Compound, Symmetry, Theory, Result, expt.
MgBe2As2, P-3m1, r2SCAN, theoretical minimum direct energy gap 2.89 eV, -
barium zirconium selenide (BaZrSe3), #62, r2SCAN, net spin moment 0.00 Bohr magnetons per atom, -
Ag-Al compound Ag3Al, #221, r2SCAN, formation energy per atom -0.02 eV per atom, -
RbBeP, Pnma, r²SCAN+rVV10, G 17 GPa; Young's modulus (Y) 43 GPa, -
neptunium silicide (Np3Si4), #65, r2SCAN, density 9.48 g/cc; decomposition energy (negative if stable) 65 meV per atom; cohesive energy E_c 5.05 eV per atom; N(E_F) 0.58 per eV per atom, -
Ti-Mo-Be compound TiMoBe4, #164, r2SCAN, formation energy per atom -0.29 eV per atom, -
PbTcI2Cl4, P-1, r²SCAN+rVV10, maximum local magnetic moment 1.96 μB; magnetization 0.00 T; min(E_non-FM) − E_FM -24.4 meV per magnetic atom, -
Al3CrO6, P-1, r²SCAN+U, average volume per atom 8.8 Å3/atom, -
lutetium magnesium sulfide (Lu2MgS4), #62, DD-r²SCANH with spin-orbit coupling, DD-r²SCANH E_g(min. direct) − E_g(fundamental) 0.00 eV, -
Rb2GeBr6, Fm-3m, rev-vdW-DF2, density 4.23 g/cc; decomposition energy (negative if stable) -7 meV per atom, -
half-Heusler LuPdSb, F-43m, r²SCAN+rVV10, net spin moment 0.00 Bohr magnetons per atom, -
Li3Lu3Te2O12, #1, HSE06, theoretical E_gap 5.33 eV, -
inverse weberite MnFeF5·2H2O, -, r²SCAN+U, average volume per atom 10.6 Å3/atom, volume 10.21 Å³/atom (diffraction)
sodium barium iodide (Na4BaI5), #129, r2SCAN, density 3.91 g/cc; decomposition energy (negative if stable) 25 meV per atom; cohesive energy E_c 2.75 eV per atom, -
Lu3NCl6, #12, r²SCAN+rVV10, density 5.31 g/cc; decomposition energy (negative if stable) 52 meV per atom; cohesive energy E_c 5.12 eV per atom, -
Tl3Cu2Br5, R32, HSE06, theoretical E_gap 1.94 eV, -